Simulation summary

Within r2SCAN, orthorhombic elemental tin (Sn) (Pmma) (spin-unpolarized) is found to have a formation energy per atom of 0.13 eV/atom. Experimentally, Sn (gray, Fd-3m) has a formation enthalpy of -2.1 kJ/mol (298 K, relative to white Sn).

Within r2SCAN, half-Heusler TaCoSn is found to have a formation energy per atom of -0.25 eV/atom.

cubic RbCoI₃ (Pm3̄m) was studied in r²SCAN+rVV10, where its formation energy per atom equals -0.72 eV/atom.

Within r2SCAN, L12 ScPt3 (Pm-3m) is found to have a formation energy per atom of -1.12 eV/atom. In the lab, it shows a formation enthalpy of -380 kJ/mol, or -0.98 eV/atom.

orthorhombic GaCrVO₄ (Imma) was studied in PBE+U, where its formation energy per atom equals -2.25 eV/atom.

Yb2VO4 (P42/ncm) was studied in HSE06, where its formation energy per atom equals -2.98 eV/atom.

Ra3SiO5 (I4/mcm) was studied in r2SCAN, where its formation energy per atom equals -3.02 eV/atom.

monoclinic SiI₂Br (C2/m) was studied in r²SCAN+D4, where its formation energy per atom equals -0.55 eV/atom.

Within r2SCAN, trigonal nickel(III) phosphate (NiPO₄) (P3₁21) is found to have a formation energy per atom of -1.70 eV/atom.

Within r²SCAN+rVV10, rhombohedral LuMg₂AlTe₅ (R3̄m) is found to have a formation energy per atom of -1.00 eV/atom.

orthorhombic K₄PtTeSe₄ (Pmmm) was studied in r²SCAN+rVV10, where its formation energy per atom equals -0.98 eV/atom.

Within r²SCAN+rVV10, Sr2Ca4N3 (C2/m) is found to have a formation energy per atom of -0.84 eV/atom.

monoclinic RbGa₃S₅ (P2₁) was studied in r2SCAN, where its formation energy per atom equals -1.00 eV/atom.

monoclinic sodium triborate (NaB₃O₅) (Pc) was studied in PBE, where its formation energy per atom equals -2.36 eV/atom. Measurements on Na2B6O10 (phase not stated) find a formation enthalpy of -1094.7 kcal/mol (polycrystal, 298 K, solution calorimetry).

Within r2SCAN, tetragonal chlorine(V) fluoride (ClF₅) (P4/n) is found to have a formation energy per atom of -0.66 eV/atom.

Within PBE, scheelite strontium tungsten oxide is found to have a formation energy per atom of -2.69 eV/atom. Experiment gives SrWO4 (I41/a) a formation enthalpy of -393 kcal/mol, or -2.84 eV/atom (298 K).

Within r2SCAN, monoclinic K₂BiCl₆ (P2₁/c) is found to have a formation energy per atom of -1.53 eV/atom.

orthorhombic bismuthyl fluoride (BiOF) (Pnma) was studied in HSE06, where its formation energy per atom equals -1.75 eV/atom.

Within PBE, hexagonal MnCr₃N₄ (P6̄m2) is found to have a formation energy per atom of -0.40 eV/atom.

Within r²SCAN+U, triclinic K₂Ag₄Cr₃O₁₂ (P1) is found to have a formation energy per atom of -1.42 eV/atom.

trigonal Fe₆CN (P312) was studied in r2SCAN, where its formation energy per atom equals 0.06 eV/atom.

TiFeB (Pnma) was studied in PBEsol, where its formation energy per atom equals -0.68 eV/atom.

Within r2SCAN, tetragonal dirubidium manganese tetrachloride (Rb₂MnCl₄) (I4/mmm) is found to have a formation energy per atom of -2.02 eV/atom.

HgRuBr2F4 (C2/m) was studied in r²SCAN+rVV10, where its formation energy per atom equals -1.42 eV/atom.